Simulation summary

Q: What does DFT-PBE give for a (110) slab of PdAl (about 9 Å thick, with Ca for the outermost Al)?
A: The computed band gap is 0.00 eV.

Q: What does HSE06@PBE give for the (010) facet of monoclinic Ga₅P₄As (No. 8) (3.9 Å film)?
A: The computed band gap is 2.51 eV.
Measurements on bulk Ga5P4As (alloy, F-43m) find a band gap of 2.2 eV (300 K).

Task: estimate the DFT-PBEsol result for the (001) facet of rutile-type ZrO₂ (6.5 Å film).
Answer: computed band gap 3.95 eV
Measurements on bulk ZrO2 (phase not stated) find a band gap of 5.6 eV.

Q: What does PBE0@PBE give for HfZrO4 (I41/a)?
A: The computed band gap is 6.98 eV.

Task: estimate the DFT (r2SCAN) result for the (11-20) facet of wurtzite CdTe (11.6 Å film).
Answer: computed band gap 1.83 eV
When CdTe (P63mc) is measured, the band gap is 1.47 eV (film, UV-Vis absorption).

Task: estimate the HSE06@PBE result for monoclinic Ga₃AlAs₄ (No. 8).
Answer: computed band gap 1.11 eV
In experiments on Ga0.75Al0.25As (alloy, F-43m), the band gap is 1.81 eV (film, 300 K, direct, reflectivity).

Q: What does HSE06@PBE give for GeSiO4 (Pmmm)?
A: The computed band gap is 4.93 eV.

Task: estimate the optB86b-vdW result for a (11-20) film of Ti (about 7 Å thick, with Al for the outermost Ti).
Answer: computed band gap 0.00 eV

Q: What does PW91 give for HfZrS4 (P2/m)?
A: The computed band gap is 0.70 eV.

Q: What does HSEsol give for a (010) slab of ScIn₂AlN₄ (about 8 Å thick (on the ordered crystal's own axes))?
A: The computed band gap is 2.21 eV.

Task: estimate the DFT-PBE result for Cs2MnH5F (I4mm).
Answer: computed band gap 2.27 eV

Task: estimate the HSE06@PBE result for the (100) facet of orthorhombic InAl₂Sb₃ (No. 44) (8.9 Å film).
Answer: computed band gap 1.38 eV

Q: What does PBE0@PBE give for a 2D form of monoclinic Bi₄S₃Se₃ (No. 12) (2 layers)?
A: The computed band gap is 1.60 eV.

Q: What does DFT (LDA) give for rhombohedral Li₂AgIn₂ (No. 160)?
A: The computed band gap is 0.00 eV.

Q: What does DFT-PBEsol give for the (010) facet of monoclinic TiIrO₄ (No. 14) (7.3 Å film)?
A: The computed band gap is 0.00 eV.

Q: What does HSE06@PBE give for a 2D form of 3R-MoSe₂ (No. 160) (3 layers)?
A: The computed band gap is 1.38 eV.
In the lab, MoSe2 (3-layer polytype, R3m) shows an optical gap of 1.51 eV (nanostructure, 2 layers, photoluminescence).

Q: What does PBE0@PBE give for Hg4ZnCdTe6 (C2) (remark: doubtful: the k-points may have missed a band edge, or a crossing of bands)?
A: The computed band gap is 1.39 eV.

Q: What does DFT-PBE give for orthorhombic SiO₂ (No. 33)?
A: The computed band gap is 7.12 eV.
Measurements on SiO2 (phase not stated) find a band gap of 9.0 eV (300 K).

Q: What does DFT-PBE give for monoclinic In₂Ga₄P₃As₃ (No. 8)?
A: The computed band gap is 0.42 eV.

Q: What does DFT-PBEsol give for EuCo2As2 (I4/mmm)?
A: The computed band gap is 0.00 eV.

Task: estimate the DFT-PBE result for the (001) facet of reidite (ZrSiO₄) (5.3 Å film).
Answer: computed band gap 4.04 eV
In the lab, bulk ZrSiO4 (body-centred tetragonal, I41/amd) shows a band gap of 6.5 eV (approximate experimental value).

Task: estimate the DFT (LDA) result for monoclinic HfO₂ (No. 14).
Answer: computed band gap 3.71 eV
As measured, it has a band gap of 5.8 eV (monoclinic).

Q: What does DFT-PBEsol give for the (110) facet of tetragonal AgNiCuAl (No. 99) (4.1 Å film)?
A: The computed band gap is 0.00 eV.

Task: estimate the HSE06@PBE result for tetragonal Ag₂AlGaTe₄ (No. 82).
Answer: computed band gap 1.34 eV

Task: estimate the r2SCAN0 result for the (100) surface of Ga5NP3As (Imm2) (7.5 Å film).
Answer: computed band gap 2.15 eV

Task: estimate the PBE0@PBE result for a 2D form of trigonal MoSSe (No. 164) (1 layer).
Answer: computed band gap 2.84 eV
Experiment gives MoSSe (P3m1) a band gap of 1.96 eV (film, 1 layer, 13 K, scanning tunnelling spectroscopy).

Q: What does HSEsol give for a 2D form of monoclinic Pd₂TeSe₃ (No. 4) (2 layers)?
A: The computed band gap is 1.22 eV.

Q: What does hybrid DFT (HSE06) give for cubic Cs₂KScH₆ (No. 225)?
A: The computed band gap is 4.28 eV.

Q: What does optB88-vdW give for the (11-20) facet of trigonal SnSiGe₂ (No. 156) (4.1 Å film, hydrogen-capped)?
A: The computed band gap is 2.71 eV.

Task: estimate the hybrid DFT (HSE06) result for the (10-10) facet of trigonal Sn₃SeTe₂ (No. 164) (3.8 Å film).
Answer: computed band gap 0.00 eV

Task: estimate the hybrid DFT (HSE06) result for the (111) facet of cubic C (No. 227) (8.2 Å film, hydrogen-capped).
Answer: computed band gap 3.52 eV
In the lab, C (diamond, Fd-3m) shows a band gap of 5.45 eV (undoped).

Q: What does HSE06@PBE give for the (11-20) facet of LiNbO3-type LiTaO₃ (10.4 Å film)?
A: The computed band gap is 5.28 eV.
Measurements on bulk LiTaO3 (R3c) find a band gap of 4.6 eV.